Simulation summary

crystal; space group; case; functional; remark; result; measured
LiLa2TaS4O2; P1; -; vdW-DF2; -; harmonic mean of the directional hole effective masses 0.880 mₑ; -
AlB5P5As; Pm; -1% uniaxial strain along [010]; rMS-RPBEl; -; atomic volume 13.4 Å³ per atom; -
YCu4Ga; Cmmm; -; PET-OMAD-S (machine-learned potential); -; "Hill shear modulus 49.81 GPa; E_VRH 130.1 GPa; Hill-averaged Poisson ratio 0.305; longitudinal sound velocity vl (polycrystalline) 4.784 km/s; polycrystalline shear wave velocity 2.532 km/s; Debye temperature from elastic wave velocities 343.9 K"; -
Mg5SeTe4; I-4m2; -1% biaxial strain in the (001) plane; PET-OMAD-S (machine-learned potential); -; atomic volume 31.6 Å³ per atom; -
BaZn2PtAu; I4mm; -; MACE-MPA-0 (machine-learned potential); -; bulk modulus B 65 GPa; -
Cs2ZnF5; P4/mmm; -2% biaxial strain in the (001) plane; DFT (LDA); -; atomic volume 18.4 Å³ per atom; -
Cs2SrH4; I4/mmm; -; DFT (PBEsol); without LO-TO splitting; top zone-centre optical mode 1097 cm⁻¹; -
hexagonal close-packed iridium; -; +2.4% biaxial strain in the (11-20) plane; DFT (r2SCAN); -; "cell parameter a 2.769 Å; lattice parameter c 4.526 Å; density 21.68 g cm⁻³; average nearest-neighbor distance 2.688 Å; shortest bond length from Ir to its first coordination sphere 2.688 Å; distance from Ir to its farthest first-shell neighbor 2.775 Å"; unstrained Ir (Fm-3m): density = 22.5 g/cm³ (given as specific gravity)
Sc3GaAlN5; I4mm; on the lattice of Sc3InAlN5; mTASK; -; calculated band gap Eg 1.47 eV; -
TiWMo2Si8; P4/mmm; -; r2SCAN+SOC; -; formation energy per atom -0.40 eV per atom; -
SnSi5Ge4; Imm2; -; DFT (PBEsol); -; bulk modulus B 76 GPa; -
La2YScO6; P-6m2; -; DD-PBE0+SOC; -; calculated band gap Eg 4.03 eV; -
InGa5NP4As; R3; -; GFN1-xTB (tight binding); -; bulk modulus B 70 GPa; -
Sr2Ca4TeS5; C2; -; DFT (r2SCAN); -; "density 3.301 g cm⁻³; average nearest-neighbor distance 2.889 Å; cell parameter a 7.276 Å; b lattice parameter 12.59 Å; lattice parameter c 7.263 Å; conventional-cell β 109.5 degrees"; -
silver tantalate; Pm-3m; -; SOGGA; -; atomic volume 12.3 Å³ per atom; AgTaO3 (R3c): volume = 12.10 Å³/atom (diffraction)
Cd4Bi2O; I4/mmm; -; DFT (LDA); -; formation energy per atom -0.17 eV per atom; -
VAl; Cmmm; -; DFT (PBEsol); -; bulk modulus B 154 GPa; -
Ca5TeSe4; Immm; at 0.5 GPa; DFT (r2SCAN); -; "cell parameter a 4.239 Å; b lattice parameter 6.024 Å; lattice parameter c 21.25 Å; density 3.942 g cm⁻³; average nearest-neighbor distance 2.961 Å; shortest bond length from Te to its first coordination sphere 3.012 Å"; -
TiTaW2; Pmmm; -; MS-PBEl; -; atomic volume 16.2 Å³ per atom; -
MgZr3; I4/mmm; +1.5% biaxial strain in the (001) plane, other dimensions held; DFT (PBEsol); without LO-TO splitting; top zone-centre optical mode 257 cm⁻¹; -
Hf3TiO8; Immm; on the lattice of Hf3SiO8; HSE06+BSE; -; "electron–hole binding energy of the lowest direct excitonic state 0.667 eV; n(589 nm) with excitonic effects 2.225"; -
Hf4AgSnN2; P-6m2; -; DFT (PBEsol); without LO-TO splitting; top zone-centre optical mode 527 cm⁻¹; -
Sr6Ca2N4Se; R3m; -; hybrid DFT (HSE06); -; lowest optical-branch frequency at the BZ center (negative for an imaginary mode) 62.65 cm⁻¹; -
rock-salt InN; Fm-3m; -1% uniaxial strain along [111]; HISS; -; "calculated minimum vertical band gap 3.014 eV; strain energy 1.399 meV atom⁻¹; uniaxial normal stress (compression negative) -3.669 GPa"; unstrained InN (P63mc): band gap = 0.7 eV (approximate)
MgCd3Pb2O8; R-3m; -; DFT (PBEsol); -; bulk modulus B 127 GPa; -
Ba2HfZrO6; Fm-3m; -; hybrid DFT (HSE06); without LO-TO splitting; top zone-centre optical mode 822 cm⁻¹; -
WRh3; Pm-3m; -; DFT (r2SCAN); -; "λe-ph 0.446; conduction-electron mean free path at 300 K 6.465 nm"; -
Sc2InAlN4; Cmmm; -2% biaxial strain in the (100) plane; SevenNet-0 (machine-learned potential); -; atomic volume 10.8 Å³ per atom; -
Zr4V4Sn3Ge; I4mm; -; PET-MAD-S 1.6 (machine-learned potential); -; "Hill shear modulus 48.17 GPa; E_VRH 127.6 GPa; maximum zone-centre vibrational frequency of the computational cell 276.5 cm⁻¹; enthalpy of mixing ΔH_mix from the P4/nmm end members ZrVSn and ZrVGe 15.96 meV atom⁻¹; Hill-averaged Poisson ratio 0.325; longitudinal sound velocity vl (polycrystalline) 5.070 km/s"; -
B5As2Sb3; Imm2; -; DFT (LDA); -; average electron effective mass 0.29 mₑ; -
HfTaSi; Ima2; -; SOGGA; -; "mean density of states in a window of roughly ±0.2 eV centred on EF 0.529 states/eV per atom; E − E(P4/nmm) -10.28 meV atom⁻¹"; -
HgMgSe2; P3m1; -; DFT (PBEsol); -; lowest optical-branch frequency at the BZ center (negative for an imaginary mode) 20.24 cm⁻¹; -